DFT results

Calculations on trigonal TiCuS2 in P-3m1 with WC yield a formation energy of -1.11 eV/atom.
Calculations on MgZnO2 in P3m1 (+3% uniaxial strain along [0001]) with PET-OMAD-S (machine-learned potential) yield an energy relative to the unstrained structure of 4.148 meV atom⁻¹ and a uniaxial stress σ (positive in tension) of 3.947 GPa.
Calculations on tetragonal TiZrHfN3 in I4mm with PBEsol yield a formation energy of -1.88 eV/atom.
With PBEsol, we obtain for rock-salt RbI in Fm-3m an a of 7.293 Å, a calculated density of 3.637 g/cm^3 and a ⟨dNN⟩ of 3.646 Å. When RbI (Fm-3m) is measured, a = 7.34 Å (298 K) and the density is 3.55 g/cm³ (cubic, 298 K).
Calculations on wurtzite ZnO in P63mc (+0.75% biaxial strain in the (0001) plane) with LDA yield a volume per atom of 11.4 Å³/atom. In the lab, unstrained ZnO (P63mc) shows a volume of 11.90 Å³/atom (298 K, diffraction).
Calculations on CsCl-type PdMg in Pm-3m with PBEsol (remark: without LO-TO splitting) yield a maximum zone-center phonon frequency (no LO-TO splitting) of 250 cm⁻¹.
Calculations on zinc-blende ZnSe in F-43m (+2% biaxial strain in the (111) plane) with Stillinger-Weber (force field) yield a volume per atom of 23.3 Å³/atom. In experiments on unstrained ZnSe (F-43m), the volume is 22.55 Å³/atom (diffraction).
With GFN1-xTB (tight binding), we obtain for BN in F-43m (-3% biaxial strain in the (110) plane) a volume per atom of 5.6 Å³/atom. In experiments on unstrained BN (F-43m), the volume is 5.91 Å³/atom (diffraction).
With LDA, we obtain for fluorite-type lutetium dihydride in Fm-3m (at 4 GPa) a volume per atom of 9.6 Å³/atom. Measurements on LuH2 (Fm-3m) at ambient pressure find a volume of 10.62 Å³/atom (diffraction).
Calculations on cubic diamond (carbon) (+1.6% uniaxial strain along [001]) with PBEsol yield a lowest Γ-point phonon frequency excluding acoustic modes (imaginary reported as negative) of 1287 cm⁻¹, a mean κ_lat (T = 300 K) of 2226 W m-1 K-1, a lattice thermal conductivity κ⊥ (normal to c) at 300 K of 2225 W m-1 K-1, a κL,c(300 K) of 2228 W m-1 K-1 and an average lattice thermal conductivity of the isotopically pure crystal at 300 K of 3083 W m-1 K-1. Experimentally, unstrained C (Fd-3m) has a thermal conductivity of 2400 W/(m K) (single crystal, 295 K) and a thermal conductivity of 2200 W/(m K) (300 K). Experimentally, unstrained C (diamond, Fd-3m) has a thermal conductivity of 2000 W/(m K).
Calculations on rhombohedral Ba2AsCl in R-3m with r2SCAN yield a me* of 0.47 m₀.
With PBEsol, we obtain for cubic zinc(II) sulfide (-1% biaxial strain in the (001) plane) an energy relative to the unstrained structure of 1.291 meV atom⁻¹ and a direction-averaged in-plane stress σip (positive for tension) of -0.966 GPa.
With vdW-DF, we obtain for fcc calcium metal (+1.5% shear strain between [001] and [110]) a density of states within about 0.2 eV of the Fermi energy of 1.200 states/eV per atom, a polarization-averaged intraband plasma energy of 4.419 eV, a (ρλ)_avg over directions of 12.00 10⁻¹⁶ Ω m², an energy relative to the unstrained structure of 0.532 meV atom⁻¹ and a shear stress component of 0.271 GPa.
With PET-OMAD-S (machine-learned potential), we obtain for HfPdPb in F-43m a compression modulus of 112 GPa.
Calculations on rock salt strontium monotelluride (-1.2% biaxial strain in the (110) plane) with PBE (remark: doubtful) yield a me* of 0.36 m₀.
Calculations on L12 Tl3La in Pm-3m with PET-OMAD-S (machine-learned potential) (remark: without LO-TO splitting) yield a maximum zone-center phonon frequency (no LO-TO splitting) of 108 cm⁻¹.
Calculations on cubic cadmium(II) fluoride (+2.25% biaxial strain in the (001) plane) with HSE06 yield a calculated minimum direct energy gap of 5.654 eV. In experiments on unstrained CdF2 (Fm-3m), the smallest direct gap is 8.4 eV.
Calculations on rock-salt CaO in Fm-3m (+1.2% biaxial strain in the (001) plane) with PBEsol yield a harmonic average of the effective mass of holes over crystal directions of 0.821 m₀, an energy relative to the unstrained structure of 2.724 meV atom⁻¹ and a direction-averaged in-plane stress σip (positive for tension) of 2.856 GPa.
Calculations on rhombohedral GaBAsSb in R3m (+2.4% biaxial strain in the (0001) plane, other dimensions held) with MACE-MPA-0 (machine-learned potential) yield an energy relative to the unstrained structure of 12.17 meV atom⁻¹ and a direction-averaged in-plane stress σip (positive for tension) of 3.635 GPa.
With PBEsol, we obtain for tetragonal TaTiHf2N4 in I-4m2 a formation energy of -1.68 eV/atom.
With LDA, we obtain for Zn2STe in R3m (-1% uniaxial strain along [0001]) a volume per atom of 23.1 Å³/atom.
With PBEsol, we obtain for hexagonal Cu2TaTi in P-6m2 a ρ0λ within the basal plane of 9.599 10⁻¹⁶ Ω m² and a c-axis resistivity scaling figure of merit (ρ0λ) of 8.599 10⁻¹⁶ Ω m².
With LDA, we obtain for monoclinic scandium pyrosilicate in C2/m (on the lattice of Y2Si2O7) a calculated minimum direct energy gap of 4.043 eV.
Calculations on antifluorite dimagnesium silicide with PBEsol (remark: doubtful: the gap is so narrow that the bands may be crossed or inverted) yield a calculated band gap of 0.11 eV. Measurements on Mg2Si (Fm-3m) find a band gap of 0.77 eV (cubic).
With MACE-MPA-0 (machine-learned potential), we obtain for trigonal WHfCN in P3m1 a compression modulus of 213 GPa.
Calculations on B3 beryllium telluride (-0.8% biaxial strain in the (001) plane) with HSEsol yield a calculated band gap of 2.45 eV. In the lab, unstrained BeTe (F-43m) shows a band gap of 2.8 eV.
With PBE+rVV10L, we obtain for trigonal niobium subcarbide in P-3m1 (at 3 GPa) a volume per atom of 13.9 Å³/atom.
With GW (G₀W₀@PBEsol), we obtain for cubic NiHfGe in F-43m (-3.6% biaxial strain in the (001) plane, other dimensions held) a calculated minimum direct energy gap of 1.773 eV.
Calculations on CO2 in I-42d with r2SCAN yield a formation energy of -1.00 eV/atom.
With revPBE, we obtain for hexagonal platinum monogermanide in P6_3/mmc (on the lattice of PtSn) a calculated band gap of 0.00 eV. Experimentally, unstrained PtGe (phase not stated) has a band gap of 0 eV (a metal, no gap).
Calculations on monoclinic ordered Mg0.25Zn0.75Se in Cm with PBEsol yield a harmonic average of the effective mass of holes over crystal directions of 0.306 m₀, a polycrystalline shear modulus in the Voigt-Reuss-Hill approximation of 22.88 GPa, an aggregate Young's modulus Y (VRH) of 60.87 GPa, a maximum phonon frequency at Γ (simulation cell) of 310.5 cm⁻¹, an E_mix (ref. ZnSe and MgSe, both P63mc) of 13.21 meV atom⁻¹ and a VRH Poisson's ratio of 0.330.
Calculations on AlB2-type zirconium boride (at 10 GPa) with RPBE yield a volume per atom of 10.0 Å³/atom. When ZrB2 (P6/mmm) at ambient pressure is measured, the volume is 10.18 Å³/atom (diffraction).